Calculated properties

Formula  Space group  System  Functional  Remark  Computed band gap E_g [eV]  lab value
SiO2  Pna2_1  uniaxial strain ε = +3.6% along [010]  AM05  -  6.1  unstrained SiO2 (phase not stated): band gap 9.0 eV (indirect)
GeBi3SbSe7  P3m1  -  rev-vdW-DF2  -  0.2  -
SnS2  I-42d  +2.4% biaxial strain in the (001) plane  r2SCAN meta-GGA  -  2.4  unstrained SnS2 (P-3m1): band gap 2.28 eV (single crystal, XPS and inverse photoemission)
In2GaAlN4  P3m1  -  HSE06@PBE  -  1.5  -
GeSi5  P3m1  -  DFT (PBE)  -  0.6  -
zinc blende SiC  -  -  HSE06@PBE  -  2.3  band gap 2.2 eV (β (cubic, diamond-type))
WMoTe4  P-3m1  -  HSE06@PBE  -  1.1  -
GaAlN2  Cm  +2% (001) biaxial strain  HSE06@PBE  -  3.8  -
matlockite (PbFCl)  P4/nmm  -3% (001) biaxial strain  HSE06@PBE  -  4.3  unstrained PbFCl (P4/nmm): optical gap 4.59 eV (single crystal, transmission edge)
monoclinic KO3Cl  -  [100]–[010] shear strain: +1.5%  r2SCAN0  -  8.2  unstrained KO3Cl (P21/m): band gap 8.0 eV (reflection and photoemission yield spectra)
B5P3As2  R3m  +3% uniaxial strain along [0001]  AM05  -  0.9  -
Lu2YSc3O9  P3m1  +3% (0001) biaxial strain  DFT (PBEsol)  -  3.2  -
anatase-type ZrO2  -  uniaxial strain ε = +3% along [001]  r2SCAN meta-GGA  -  4.6  ZrO2 (phase not stated): band gap 5.8 eV (gate oxide)
SnSc2S2Te2  I-4m2  -  DFT (PBE)  doubtful: the gap is so narrow that the bands may be crossed or inverted  0.1  -
AuCu5Sn6  P-3m1  pressure: 2 GPa  DFT (PBEsol)  -  0.0  -
Sn3CuO4  P4mm  -1.6% (100) biaxial strain  DFT-LDA  -  0.0  -